Calculated properties

Nb3PdAu (space group I4mm) / r²SCAN / V/N: 17.2 A^3/atom
monoclinic RuHCl<sub>6</sub> (space group C2/m) / r2SCAN+rVV10 / V/N: 22.1 A^3/atom
SrRuIr2Ga4 (space group R-3m) / r²SCAN / V/N: 17.7 A^3/atom
YMnO3 (space group P21/m) / r2SCAN+U / V/N: 12.7 A^3/atom [measured: YMnO3 (P63cm): volume = 12.49 Å³/atom (diffraction)]